RPBE run on Sc2RuIn (P4/mmm) finished: lattice constant a = 3.3252 Å, lattice constant c = 7.3283 Å; vs measured: a = 3.303, c = 7.052 Å (293 K, diffraction)
DFT-r2SCAN run on Bi2Ge3Te6 (R3m) (remark: without dispersion, so weakly bound layers or chains may lie too far apart) finished: lattice constant a (hexagonal axes) = 4.262 Å, lattice constant c (hexagonal axes) = 66.440 Å